DFT results

SrSc2Se4 (Fd-3m) by DFT (PBEsol) (remark: doubtful) => hole mass (harmonic mean over directions) 1.017 m_e
Ga3TeSe2 (Cm), +0.5% biaxial strain in the (001) plane by rVV10 => lowest optical phonon at the zone centre (negative if imaginary) 45.94 cm⁻¹
NbAgNi4 (F-43m) by DFT-LDA => formation energy -0.20 eV/atom
B3N2P (Imm2), +2.4% biaxial strain in the (100) plane by DFT (PBEsol) => volume 8.0 Å³/atom
W2Nb5 (R-3m) by DFT (PBEsol) => density of states within about 0.2 eV of the Fermi level 1.005 states/eV per atom
fluorite CdF2 by rSCAN => volume 13.1 Å³/atom [measured: volume = 13.03 Å³/atom (diffraction)]
LaHfAs2 (R-3m) by HSE06 hybrid DFT => volume 23.8 Å³/atom
Cu2HgPbSSe3 (Cm) by PET-MAD-S 1.6 (machine-learned potential) (remark: without LO-TO splitting) => highest zone-center phonon 275 cm-1
GaAl2InAs2PSb (Pm) by DFT (PBEsol) => volume 24.9 Å³/atom
Hf2SSe2Te (P3m1), +0.75% uniaxial deformation along [11-20] by r2SCAN+rVV10 => density of states within about 0.2 eV of the Fermi level 0.169 states/eV per atom
RbSc2F7 (Cmmm) by PET-MAD-S 1.6 (machine-learned potential) => lowest optical phonon at the zone centre (negative if imaginary) 79.21 cm⁻¹
SnZrI6 (R-3) by HSE06 hybrid DFT => lowest optical phonon at the zone centre (negative if imaginary) 10.43 cm⁻¹
WMoIrPt (Pmmm) by DFT (PBEsol) => lowest optical phonon at the zone centre (negative if imaginary) 96.20 cm⁻¹
Y3TiRu4 (P4/mmm) by PBEsol+DMFT => largest lasting moment of a d shell in the paramagnet 0.069 μB, largest instantaneous moment of a d shell 1.548 μB, mass enhancement of the quasiparticles 1.120
Ga2Al2P3Sb (R3m), shear strain of +2.25% between the [0001] and [1-100] directions by HSE06 hybrid DFT (remark: without LO-TO splitting) => highest zone-center phonon 453 cm-1
stannite Cu2ZnGeSe4 (I-42m), -1.2% uniaxial deformation along [100] by r2SCAN meta-GGA => energy relative to the unstrained cell 0.496 meV/atom, uniaxial stress, positive in tension -0.607 GPa
NiCo2Ge2 (P3m1) by PET-OMat-S (machine-learned potential) => volume 13.0 Å³/atom
HfCu2 (P6/mmm), +2.25% (0001) biaxial strain by SG4 => density of states within about 0.2 eV of the Fermi level 0.554 states/eV per atom, mean Fermi velocity 4.482 10⁵ m/s, mean in-plane stress, positive in tension 5.212 GPa
ZrRuCoSi2 (I-4m2) by DFT (PBEsol) => formation energy -0.83 eV/atom
ordered Mg0.5Zn0.5La (Fm-3m) by DFT (PBEsol) => volume 27.2 Å³/atom
AcF2I (P-3m1), -2.4% uniaxial deformation along [1-100] by HSE06+D3(BJ) => calculated smallest direct gap 5.233 eV, energy relative to the unstrained cell 3.945 meV/atom, uniaxial stress, positive in tension -2.308 GPa
V2W3N5 (P-6m2) by MS-PBEl => density of states within about 0.2 eV of the Fermi level 0.422 states/eV per atom
MoAlGe (P3212) by r2SCAN+rVV10 => density of states within about 0.2 eV of the Fermi level 0.567 states/eV per atom
MgZnSeTe (I212121), under an applied pressure of 8 GPa by HSE06 hybrid DFT => lowest optical phonon at the zone centre (negative if imaginary) 43.59 cm⁻¹